Computed values

With DFT-PBEsol, we obtain for a neutral S-on-Hg antisite defect in CdHgSSe (Pmm2) (32-atom cell) an average outward displacement of the defect's nearest neighbors of -0.107 Å and a largest displacement of a host atom of 0.631 Å.

Calculations on HfSiS (P4/nmm) with DFT-PBEsol yield a ΔEf of -1.27 eV/atom.

With DFT-PBE, we obtain for the (0001) surface plane of hexagonal GdH3O3 (7.2 Å film) a distance between the top and bottom atomic planes of the slab of 6.971 Å and a minimum interatomic distance of 0.970 Å.

With HSE06@PBE, we obtain for the (110) surface plane of LiAsSe2 (C2/m) (10.8 Å film) a calculated band gap of 0.95 eV. In the lab, bulk LiAsSe2 (Cc) shows a band gap of 1.11 eV (powder).

With DFT (LDA), we obtain for HfZrPdPtSi2 (Pmc21) (remark: doubtful: it includes the strain energy of another functional's geometry) a ΔEf of -1.14 eV/atom.

With SCAN, we obtain for Te at the P position in Al3PAs2 (P3m1) (under +1.2% of biaxial strain in the (0001) plane ({111} on the underlying cubic axes), 1 in 4) (remark: doubtful) a net μ_spin per cell of 0.111 μ_B and a maximum local spin moment of 0.004 μ_B.

Calculations on the (0001) surface of dhcp Co (P63/mmc) (10.1 Å film) with DFT-PBE yield a work function φ of 4.92 eV. Experiment gives Co (hcp, P63/mmc) a work function of 5.1 eV ((0001) face, 300 K, photoemission).

Calculations on InGa7Al2As10 (Pm) with PET-OMat-S (machine-learned potential) yield an incompressibility of 59 GPa.

With rev-vdW-DF2, we obtain for the (11-20) surface plane of Cu2GaAl2 (P3m1) (8.2 Å film) (remark: doubtful) a density of states within about 0.2 eV of the Fermi energy of 0.266 states/eV per atom.

Calculations on the (110) surface of GdC2 (I4/mmm) (7.8 Å film) with DFT-PBEsol (remark: not the ground state) yield a surface energy of 0.72 J/m².

Calculations on Pb substituting for Sc in ScGaZnO4 (R3m) (1 in 4) with DFT-HSE06 yield a calculated largest gap near EF of 1.221 eV and a calculated gap between the highest occupied and lowest unoccupied levels of 0.000 eV.

Calculations on Sr2HfTiO6 (I4/m) with DFT-PBE yield a ΔEf of -3.27 eV/atom.